formula & symmetry & system & measured & theory & result \\
\hline
Mg2Ni & Fm-3m & - & - & LDA (VWN) & density of states N(E) averaged over approximately E_F ± 0.2 eV 0.393 states/eV per atom; average v_F 7.613 10⁵ m/s \\
3R-MoS2 & R3m & +1% biaxial strain in the (0001) plane, other dimensions held & unstrained MoS2 (2H, P63/mmc): electronic permittivity = 15.2 (in the basal plane, infrared reflectivity); unstrained MoS2 (3-layer polytype, R3m): refractive index = 4.6 (at 760 nm, in the basal plane, s-SNOM imaging of waveguide modes) & PBE+D3(BJ) & lowest zone-centre optic mode frequency (negative when imaginary) 283.1 cm-1; orientationally averaged electronic relative permittivity ε_r,∞ 13.14; static refractive index n(0) averaged over directions 3.625 \\